First-principles data

monoclinic Ca₄GdO₁₀B₃ (space group No. 8) was studied in LAK, where its spin moment of Gd equals 6.90 μB.
Within vdW-DF-cx, B2 CuSc (space group No. 221) is found to have a formation energy of -0.29 eV/atom.
orthorhombic W₃Al₂O₁₂ was studied in HSE06+D3 (remark: D3 may have made this false), where its calculated least direct gap equals 6.32 eV.
Within rev-vdW-DF2, CsTi3Bi5 (space group P6/mmm) is found to have a bulk modulus of 29 GPa.
monoclinic Ba₂RbP₅O₁₅ (space group No. 7) was studied in revPBE+D3, where its calculated least direct gap equals 5.50 eV.
cubic spinel In₂CdO₄ was studied in B3LYP, where its lattice constant a equals 9.284 Å. Experimentally, it has a = 9.166 Å (spinel, powder).
Within HSEsol, tetragonal PbO (space group No. 129) is found to have a static dielectric constant of 14.4. In experiments on PbO (P4/nmm), the static permittivity is 25.9 (tetragonal).
Within PBE0, tetragonal Mn₂BaSb₂ (space group No. 139) is found to have a formation energy of -0.81 eV/atom.
chalcopyrite CdSiAs2 (space group I-42d) was studied in r2SCAN+D3, where its lattice constant a equals 5.889 Å and its lattice constant c equals 10.869 Å. As measured, CdSiAs2 (I-42d) has a = 5.884, c = 10.882 Å (chalcopyrite, 298 K).
Within HSE06, monazite-type CrSrO₄ is found to have a lattice constant a of 6.757 Å, a lattice constant b of 7.421 Å, a lattice constant c of 8.606 Å and a cell angle β of 126.14 degrees. In experiments on it, a = 7.065, b = 7.376, c = 6.741 Å (monazite-type, P21/n setting, powder XRD, on the paper's own axes).
Within BLYP, L12 TaRh3 (space group Pm-3m) is found to have a volume of 15.4 Å³/atom. When it is measured, the volume is 14.38 Å³/atom (diffraction).
mullite-type Mn₂BiO₅ was studied in optB86b-vdW, where its bulk modulus equals 151 GPa. Experimentally, Mn2BiO5 (Pbam) has a bulk modulus of 138 GPa (synchrotron powder XRD in diamond anvil cell).